WRh (Pmma) (+1.2% biaxial strain parallel to (010)) was studied in HSE06, where its electronic density of states near the Fermi level (within about 0.2 eV) equals 0.598 states/eV per atom, its Fermi-surface average of vF equals 5.989 10⁵ m/s, its strain energy Es equals 9.093 meV atom⁻¹ and its ⟨σ∥⟩ (tension positive) equals 7.818 GPa.
Within BEEF-vdW, GeSSe (P2_1/c) (remark: doubtful) is found to have a harmonic mean of the directional hole effective masses of 2.154 m_e.
Sc3AlN4 (Pm-3m) (at 10 GPa) was studied in QSGW, where its calculated direct band gap equals 1.423 eV.
Within MACE-MPA-0 (machine-learned potential), Pb3Sn2Se2Te3 (R3m) is found to have a second-order elastic constant C44 of 21.92 GPa, a Poisson's ratio (Voigt–Reuss–Hill average) of 0.291, a polycrystalline longitudinal sound velocity of 2.853 km s⁻¹, a transverse wave speed cT in a polycrystalline solid of 1.548 km s⁻¹ and a Debye temperature from elastic constants of 161.5 K.
Within PBEsol, FeIr4Ge3 (P4/mmm) is found to have a density ρ of 15.46 g cm⁻³, an average nearest-neighbour interatomic distance of 2.611 Å, a lattice constant a of 3.130 Å, a c lattice constant of 11.43 Å and an average distance from the Ir site to its 14 nearest neighbors of 2.808 Å.
Within r2SCAN, NbPd2Al (P4/mmm) (at 8 GPa) is found to have an electronic density of states near the Fermi level (within about 0.2 eV) of 0.543 states/eV per atom and a Fermi-surface average of vF of 5.037 10⁵ m/s.
CuZn2Ga (Pmm2) was studied in r2SCAN, where its electronic density of states near the Fermi level (within about 0.2 eV) equals 0.216 states/eV per atom, its Fermi-surface average of vF equals 10.19 10⁵ m/s, its free-carrier plasma energy averaged over all directions equals 7.402 eV and its bulk resistivity × MFP, directional mean equals 11.22 10⁻¹⁶ Ω m².
TiMoC (P31m) was studied in PET-OMat-S (machine-learned potential), where its volume per atom equals 12.6 Å³/atom.
Within SCAN, Mg2HfZrPt4 (P4/mmm) is found to have a calculated band gap Eg of 0.00 eV.
Experimentally, Ag0.25Zn0.75 (alloy, P63/mmc) has a band gap of 0 eV (a metal, no gap). Within r2SCAN, Zn3Ag (Cmmm) is found to have a calculated band gap Eg of 0.00 eV.
CsCl-type CaPd (Pm-3m) was studied in PBEsol, where its electronic density of states near the Fermi level (within about 0.2 eV) equals 0.402 states/eV per atom, its polycrystalline shear modulus in the Voigt-Reuss-Hill approximation equals 20.95 GPa, its Young's modulus (Voigt–Reuss–Hill average) equals 56.57 GPa, its second-order elastic constant C11 equals 78.93 GPa, its second-order elastic constant C12 equals 55.01 GPa and its second-order elastic constant C44 equals 30.48 GPa.
Experimentally, ZrO2 (P21/c) has a volume of 11.88 Å³/atom (diffraction). ZrO2 (Pnma) was studied in PET-OMat-S+D3(BJ) (machine-learned potential), where its volume per atom equals 11.8 Å³/atom.